Formula	Symmetry	System	expt.	Method	Remark	Result
selenium (Se)	C222_1	-	Se (P21/c): volume 30.13 Å³/atom (diffraction)	r²SCAN+D3(BJ)	doubtful: it relaxed to a cell whose proportions differ from the given one's by over 8%	volume 28.9 Å³/atom
LaNi2BiAs	P4/nmm	-	-	LDA	-	calculated band gap 0.00 eV
zincblende indium antimonide	F-43m	-	band gap 0.17 eV (sphalerite, 300 K, direct)	HSE06	-	calculated widest gap near the Fermi level 0.426 eV; calculated gap between filled and empty levels 0.426 eV
Ag3Sn(10-10)	P6_3/mmc	10.3 Å thick	-	WC	doubtful	density of states within about 0.2 eV of the Fermi level 0.393 states/eV per atom
ordered Cd0.8Zn0.2S0.8Te0.2	R3m	-	-	r2SCAN	-	lattice constant a 4.171 Å; lattice constant c 51.66 Å
ordered InP0.5Sb0.5	P3m1	-	-	AM05	-	calculated gap between filled and empty levels 0.000 eV
CrNi3Te4	P-43m	neutral Ni antisite on the Cr site, 32-atom supercell, referenced to the pure elements	-	PBEsol	-	formation energy 0.01 eV
ordered In0.4Ga0.4Al0.2As	I-4m2	-	-	LDA	-	calculated gap between filled and empty levels 0.168 eV
ZrAuGa	Pnma	Si on the Ga site, 1 in every 8 substituted	-	HSE06	doubtful: it includes the strain energy of another functional's geometry	substitution energy -0.16 eV
CdPtRh2O6	Cmmm	S on the O site (2-fold site), 1 in every 24 substituted	-	HSE06	-	density of states within about 0.4 eV of the Fermi level 0.299 states/eV per atom
YbIr2	Fd-3m	-	-	HSE06	4f levels left out	calculated band gap 0.00 eV
CaAg3Ga3	P21/m	(010) surface, 10.9 Å film	-	PBEsol	doubtful: the cells may differ in a second way, such as a distortion that only some of them made, so their differences needn't come from the stated change	surface energy 0.87 J/m2